compound, space group, system, method, result, experiment
ScInN2, C2/m, -, DFT (PBEsol), mean electron effective mass 0.44 m_e, -
AlCu5, "P-62m, #189", -, r2SCAN+SOC, theoretical band gap 0.00 eV, -
LiO, "P-62m, #189", at a pressure of 6 GPa, EV93, theoretical smallest direct gap 3.257 eV, "LiO (P63/mmc) at ambient pressure: optical gap = 3.0 eV (powder, 295 K, UV/Vis diffuse reflectance)"
CsKSb2SSe3, P1, -, CAM-B3LYP, theoretical smallest direct gap 4.860 eV, -